LAK on r²SCAN geometries run on amorphous In-Ga-Zn oxide (In:Ga:Zn = 2:2:1), O atom (bonded to 2 In and 1 Zn; 3.06 Å from the defect) at interstitial H (charge +1; as a hydroxyl; nearest metals Ga at 2.4 Å, Zn at 2.6 Å, In at 2.7 Å, Ga at 2.8 Å and In at 2.9 Å) (remark: such values missed their lab check; a learned potential made the glass) finished: ¹⁷O quadrupolar coupling constant C_Q = 3.10 MHz
r²SCAN+rVV10 run on O₂ on unpassivated, bare Ir(111), coverage 0.98 per nm², intact finished: net QTAIM charge of the adsorbate = -0.70 e, ΔWF on adsorption = 0.20 eV, absolute value of the Hirshfeld magnetic moment on the adsorbate = 0.00 μB
r2SCAN meta-GGA run on GaAs [F-43m], Zn on Ga's site at the Ga core of the 30° Shockley partial, Burgers vector 1/6⟨112⟩, line along ⟨110⟩, glide plane (111), core structure: glide set, with its core atoms paired along the line, one defect per 16.0 Å of line (remark: this method missed its lab check in Si; includes the potential of a charged line, which depends on the cell) finished: defect–dislocation interaction energy at E_F = E_g/2 above the VBM, attraction counted as positive, charge +1 at the core and -1 in bulk = 0.19 eV, defect–dislocation binding energy for q = -1, positive for attraction = 0.00 eV
PBEsol on r²SCAN+rVV10 geometries run on bulk wurtzite AlN, stress-free (remark: not checked against measurements) finished: optical permittivity normal to (0001) = 4.7
LAK + Boltzmann transport with a constant mean free path run on In₃Te₄ [#166], r2SCAN structure (remark: the same calculation in r2SCAN missed its lab check; without dispersion, so weakly bound layers or chains may lie too far apart; so anisotropic that a polycrystal's value can lie far from the mean) finished: ordinary R_H at 295 K (H ∥ a, low-field limit, negative if electron-like) = -32.6 ×10⁻¹⁰ m³/C, weak-field ordinary Hall constant at 295 K for a c-axis field (positive if hole-like) = -14.6 ×10⁻¹⁰ m³/C, ordinary R_H at 295 K (low-field limit, directional average, negative if electron-like) = -26.6 ×10⁻¹⁰ m³/C
r²SCAN+rVV10 run on tetragonal (P42/nmc) HfO2 with Cr on 6.25% of the cation sites and compensating vacancies on 1.56% of the O sites, stress-free, one quasi-random Hf30Cr2O63 cell (remark: the tetragonal cell is distorted, and is tetragonal only on average) finished: mean Bader charge on Cr atoms = 1.86 e, mean Bader charge on Hf atoms = 2.73 e, mean Bader charge on O atoms = -1.36 e
RPBE run on B2 ScIr [Pm-3m] finished: unit-cell edge length a = 3.252 Å; vs experiment: a = 3.206 Å (diffraction)
r2SCAN meta-GGA run on amorphous InGaZnO4 of low density (4.75 g/cm³), O atom (bonded to 2 Ga and 1 Zn; 2.74 Å from the defect) at interstitial H (charge -1; as a hydroxyl; nearest metals Ga at 2.3 Å, In at 2.6 Å, Zn at 3.0 Å, Ga at 3.1 Å and In at 3.1 Å) (remark: such values missed their lab check; a learned potential made the glass; metals trap two of the electrons, and in HSE06 such forms are almost never as stable as charge +1) finished: ¹⁷O quadrupolar coupling constant C_Q = 5.22 MHz, electric-field-gradient (EFG) asymmetry η = 0.57